According to DFT (PBEsol), orthorhombic WTa2Si3 in Cmcm has a volume of 15.9 Å³/atom.
According to DFT (PBEsol), orthorhombic ordered Ga0.2Al0.8Sb in Imm2 (-0.75% biaxial strain in the (100) plane) has a longest distance from Ga to its first shell of neighbours of 2.653 Å and a strain normal to the (100) plane of 0.499 %.
According to LDA+SOC, a two-dimensional (2D) nanosheet of ordered W0.5Mo0.5S2 (-1.5% biaxial strain in its plane) has an ionization energy of 5.86 eV.
According to DFT (PBEsol), orthorhombic Ga3NPAs in Imm2 (remark: without LO-TO splitting) has a highest zone-center phonon frequency of 457 cm-1.
According to r2SCAN+rVV10, monoclinic SnZnF6 in Pm (-1.5% biaxial strain in the (100) plane) has a calculated smallest direct gap of 2.988 eV.
At the DFT-LDA level, orthorhombic AlGaNAs in Pmm2 shows a density of states within about 0.2 eV of the Fermi level of 0.143 states/eV per atom.
According to DFT (PBEsol), HfRuMoN3 in I4mm has a volume of 10.6 Å³/atom.
According to DFT (PBE), alpha-Fe2O3 in R-3c has a volume of 10.2 Å³/atom. In the lab, it shows a volume of 10.04 Å³/atom (diffraction).
According to DFT-LDA, VSnSe4 in P2/m (-1.5% uniaxial strain along [010]) has a net magnetic moment of 0.00 μB/atom.
According to LAK, Zr3TaAl2C2 in P3m1 (+1.5% uniaxial strain along [0001]) has a density of states within about 0.2 eV of the Fermi level of 0.329 states/eV per atom.
At the PBE+D3 level, orthorhombic Zn2MgSe3 in Immm shows a calculated band gap of 0.00 eV.
According to PBE+D3(BJ), 1T-TaS2 in P-3m1 has a density of states within about 0.2 eV of the Fermi level of 0.462 states/eV per atom, a mean Fermi velocity of 5.633 10⁵ m/s and an energy relative to the trigonal prismatic (2H) structure of 18.32 meV/atom.
According to DFT (PBEsol), tetragonal AlInHgTe4 in I-4 (+2.4% uniaxial strain along [110]) has a volume of 33.1 Å³/atom.
According to HSE03, rhombohedral Rb2TeCl3Br3 in R3m has a calculated band gap of 2.74 eV.
According to DFT (r2SCAN), tetragonal PbNbSr2O6 in P4/mmm has a volume of 14.7 Å³/atom.
At the SevenNet-l3i5 (machine-learned potential) level, rhombohedral Mo2Si5C7 in R3m shows a volume of 11.2 Å³/atom.